Compound & Space group & Case & Method & Remark & Volume [Å³/atom] & lab value \\
\hline
L12 ZrIr3 & - & - & PET-OMAD-S (machine-learned potential) & - & 15.2 & volume 15.29 Å³/atom (diffraction) \\
trigonal MgZn5O6 & P3m1 & - & PET-OMat-S (machine-learned potential) & - & 12.4 & - \\
SrRhIrGe2 & I-4m2 & - & r2SCAN meta-GGA & - & 19.1 & - \\
tetragonal PdAuIn2 & P4/mmm & under 10 GPa & r²SCAN+SOC & - & 17.3 & - \\
tetragonal TbAgTe2 & P-421m & - & DFT (PBEsol) & - & 28.5 & - \\
hexagonal molybdic oxide & P63 & (10-10) plane strained biaxially by +1.2% & r2SCAN meta-GGA & - & 12.4 & unstrained MoO3 (Pnma): volume 12.69 Å³/atom (diffraction) \\
rhombohedral Zn3InAlSeS5 & R3 & - & r2SCAN meta-GGA & - & 22.1 & - \\
L12 AuNi3 & - & - & HSE06 hybrid DFT & - & 12.6 & - \\
1T-niobium diselenide & - & +1.5% uniaxial deformation along [1-100] & HSE06+D3(BJ) & - & 20.1 & unstrained NbSe2 (P-6m2): volume 22.24 Å³/atom (diffraction) \\
tetragonal PrCo2B2 & I4/mmm & - & PET-OMat-S (machine-learned potential) & - & 13.0 & - \\
trigonal HfRuI6 & P-31m & - & r²SCAN+D3(BJ) & - & 36.2 & - \\
tetragonal La3MnN & P4/mmm & - & MACE-MPA-0 (machine-learned potential) & - & 24.4 & - \\
orthorhombic RuGa2 & Fddd & - & r2SCAN meta-GGA & - & 14.0 & - \\
orthorhombic indium tantalate & Cmmm & - & HSE06 hybrid DFT & - & 12.3 & InTaO4 (P2/c): volume 11.98 Å³/atom (diffraction) \\
orthorhombic silicon disulfide & - & -0.75% uniaxial deformation along [010] & PBEsol+D3(BJ) & doubtful: it relaxed to a cell whose proportions differ from the given one's by over 8% & 22.0 & unstrained SiS2 (Ibam): volume 24.96 Å³/atom (diffraction) \\
rhombohedral CaCd2ZnSe4 & R3m & - & r2SCAN meta-GGA & - & 28.7 & - \\
tetragonal CaRhAl4Si2 & P4/mmm & - & HSE06 hybrid DFT & - & 17.7 & - \\
LaRu2SiP & I4mm & - & revTPSS & - & 17.0 & - \\
monoclinic copper(II) selenite & P21/m & - & DFT (PBEsol) & - & 11.2 & CuSeO3 (P-1): volume 13.20 Å³/atom (diffraction) \\
tetragonal HfAu & P4/nmm & - & DFT (PBEsol) & - & 18.8 & - \\
rhombohedral SnBi2Te4 & R-3m & - & r²SCAN+rVV10 & - & 34.1 & - \\
orthorhombic Nb2Ni2SiGe & Imma & - & HSE06 hybrid DFT & - & 13.7 & - \\
rhombohedral zirconium diselenide & R-3m & (0001) plane strained biaxially by +0.75% & optB88-vdW & - & 26.8 & - \\
ZrO2 & P42/nmc & -2% uniaxial strain along [001] & rigid-ion Morse (force field) & doubtful & 10.9 & unstrained ZrO2 (P42/nmc): volume 11.16 Å³/atom (diffraction) \\
tetragonal AgCd2AlSe4 & I-42m & - & r2SCAN meta-GGA & - & 26.7 & - \\
orthorhombic Nb4TeS & Imma & - & r²SCAN+D3(BJ) & - & 20.2 & - \\
orthorhombic CsBi2F7 & Cmmm & under 2.5 GPa & r2SCAN meta-GGA & - & 18.8 & - \\
rhombohedral CoAuAg2 & R3m & - & r2SCAN meta-GGA & - & 16.0 & - \\
cubic LiTl2AlCl6 & Fm-3m & - & DFT-LDA & - & 21.3 & - \\
orthorhombic Co2TaSi2 & Fmmm & - & SCAN & - & 12.3 & - \\
trigonal Cd6Se3TeS2 & P31m & - & SG4 & - & 27.9 & - \\
rhombohedral Mg2Hg2ZnTe5 & R3m & - & BLYP+D3 & - & 32.8 & - \\